## Ti$_4$YLa$_3$O$_{14}$ (R-3m, rhombohedral)
hybrid DFT (HSE06) results
calculated direct gap E$_g$^dir: 4.48 eV

## V$_2$ThPbO$_8$ (I-4m2, tetragonal)
hybrid DFT (HSE06) results
calculated direct gap E$_g$^dir: 3.93 eV
calculated electronic band gap E$_g$ with SOC included: 3.37 eV

## α-Cs2MoO4 (Pnma)
hybrid DFT (HSE06) results
calculated direct gap E$_g$^dir: 6.30 eV
calculated electronic band gap E$_g$ with SOC included: 6.30 eV
crystallographic density D$_x$: 4.19 g cm⁻³
decomposition energy ΔE$_d$ (compound minus competing phases): -184 meV per atom
measured: density = 4.36 g/cm³ (orthorhombic, ceramic, 298 K, theoretical density from X-ray lattice parameters, powder XRD)

## Rb$_2$CsSb$_2$Cl$_9$ (P-3m1, trigonal)
hybrid DFT (HSE06) results
calculated direct gap E$_g$^dir: 2.93 eV

## BaSr4U3O14 (Cmce)
hybrid DFT (HSE06) results
calculated direct gap E$_g$^dir: 4.06 eV
crystallographic density D$_x$: 6.67 g cm⁻³
decomposition energy ΔE$_d$ (compound minus competing phases): -4 meV per atom

## SnTi$_5$Zn$_4$O$_{16}$ (Cm, monoclinic)
r²SCANh results
calculated direct gap E$_g$^dir: 3.77 eV
calculated electronic band gap E$_g$ with SOC included: 3.72 eV
crystallographic density D$_x$: 5.07 g cm⁻³
decomposition energy ΔE$_d$ (compound minus competing phases): 69 meV per atom

## CuGa3As2Te2 (Fmm2)
HSE06+D3 results
calculated direct gap E$_g$^dir: 1.21 eV
calculated electronic band gap E$_g$ with SOC included: 1.01 eV
crystallographic density D$_x$: 5.82 g cm⁻³
decomposition energy ΔE$_d$ (compound minus competing phases): 59 meV per atom

## rhombohedral Nb$_2$PbO$_6$ (R3m, rhombohedral)
hybrid DFT (HSE06) results
calculated direct gap E$_g$^dir: 4.04 eV
calculated electronic band gap E$_g$ with SOC included: 3.97 eV

## Al$_2$MgS$_4$ (R-3m, rhombohedral)
hybrid DFT (HSE06) results
calculated direct gap E$_g$^dir: 3.12 eV
measured: Al2MgS4 (Pnma): optical gap = 4.33 eV (at 13 K, by optical absorption, on a single crystal)

## ZnCaSi$_2$P$_4$ (I-4, tetragonal)
hybrid DFT (HSE06) results
calculated direct gap E$_g$^dir: 1.84 eV
crystallographic density D$_x$: 2.78 g cm⁻³
decomposition energy ΔE$_d$ (compound minus competing phases): 144 meV per atom

## rhombohedral CrBr$_3$
hybrid DFT (HSE06) results
calculated direct gap E$_g$^dir: 3.12 eV
measured: optical gap = 1.48 eV (1.6 K, photoluminescence)

## NiTeO4 (P21/c)
hybrid DFT (HSE06) results
calculated direct gap E$_g$^dir: 2.58 eV

## CdMgSeS (Pna2$_1$, orthorhombic)
hybrid DFT (HSE06) results
calculated direct gap E$_g$^dir: 2.89 eV

## LiTbSe2 (R-3m)
hybrid DFT (HSE06) results
remark: 4f levels left out
calculated direct gap E$_g$^dir: 3.52 eV
calculated electronic band gap E$_g$ with SOC included: 2.19 eV

## InZnAgSe$_3$ (C222$_1$, orthorhombic)
hybrid DFT (HSE06) results
calculated direct gap E$_g$^dir: 1.22 eV
calculated electronic band gap E$_g$ with SOC included: 1.14 eV
crystallographic density D$_x$: 5.50 g cm⁻³
decomposition energy ΔE$_d$ (compound minus competing phases): 16 meV per atom

## Pb$_3$Na$_2$Br$_8$ (C2/m, monoclinic)
hybrid DFT (HSE06) results
calculated direct gap E$_g$^dir: 3.81 eV